DFT results

## intermetallic Co3Cu4 (100) surface [I4mm, no. 107], 5.0 Å film
DFT (PBEsol) results
remark: doubtful: the cells may differ in a second way, such as a distortion that only some of them made, so their differences needn't come from the stated change
work function φ: 4.65 eV

## intermetallic LaPdCd (10-10) surface [P-62m, no. 189], 13.2 Å film
r2SCAN meta-GGA results
work function φ: 2.89 eV

## intermetallic Ti2NbIn (110) surface [Fm-3m, no. 225], 4.6 Å film
HSE06 hybrid DFT results
work function φ: 4.24 eV

## intermetallic Au3Cu (11-20) surface [R-3m, no. 166], 8.5 Å film
r2SCAN meta-GGA results
work function φ: 4.90 eV

## intermetallic Mg5LaY2 (100) surface [I4/mmm, no. 139], 10.6 Å film
HISS results
work function φ: 3.53 eV

## tantalum vanadium boride TaVB4 [P6/mmm, no. 191], (11-20) face, 7.6 Å film
HSE12s results
work function φ: 4.89 eV

## Ni4Al [I4/m], (001) surface, 7.1 Å film
HISS results
work function φ: 4.52 eV

## intermetallic La2Au2Al (100) surface [P4/mbm, no. 127], 11.8 Å film
r²SCAN+D3(BJ)+SOC results
work function φ: 2.56 eV

## zirconium nitride Zr3N2 [R-3c, no. 167], (0001) face, 7.8 Å film
DFT (PBEsol) results
work function φ: 4.42 eV

## Sr4In2Ga [R-3m], (10-11) surface, 9.5 Å film
WC results
work function φ: 2.72 eV

## intermetallic Ta4Mo (10-11) surface [R-3m, no. 166], 11.5 Å film
r²SCAN+rVV10 results
work function φ: 3.75 eV

## PdNiZnIn [F-43m], (110) surface, 6.5 Å film
r2SCAN meta-GGA results
work function φ: 4.64 eV

## NbW2S3Te3 [Cm, no. 8], 2D slab, 3 layers
HSE06 hybrid DFT results
remark: doubtful
work function φ: 5.06 eV

## intermetallic BaCu (11-20) surface [R-3m, no. 166], 4.4 Å film
r2SCAN meta-GGA results
work function φ: 2.45 eV
experiment: BaCu (P63/mmc): work function 2.5 eV

## zirconium niobium selenide Zr2NbSe6 [C2/m, no. 12], 2D slab, 2 layers
DFT-LDA results
work function φ: 5.47 eV

## zirconium iron silicide Zr2FeSi2 [P4/mbm, no. 127], (100) face, 12.3 Å film
DFT (PBEsol) results
work function φ: 3.79 eV